First-principles data

At the BLYP level, SrAs2O6 [P-31m] shows a highest zone-center phonon frequency of the computed cell of 681.9 cm^-1.

According to rSCAN, Cu₃Hf [No. 221] has an enthalpy of formation of 0.13 eV/atom.

At the MS-B86bl level, Na2LaSbTe4 [P2/m] (remark: doubtful) shows an electron effective mass m* of 0.24 m₀.

At the r2SCAN meta-GGA level, CsCl-type CoSi (biaxially strained by -2.25% in the (001) plane) shows a total magnetic moment per atom of 0.39 Bohr magnetons per atom.

According to HSE06 hybrid DFT, MoHfC₂ [No. 160] has an enthalpy of formation of -0.53 eV/atom.

As measured, unstrained RuV (Pm-3m) has a volume of 13.37 Å³/atom (diffraction). According to HSE06 hybrid DFT, B2 RuV (biaxially strained by -1.5% in the (110) plane) has a V/N of 13.0 Å³/atom.

According to HSE12, NaYLuF7 [Amm2] has a calculated VBM–CBM gap of 8.71 eV.

At the r2SCAN+rVV10 level, CaSrGe₂TeS₃ [No. 6] shows an electron effective mass m* of 0.62 m₀.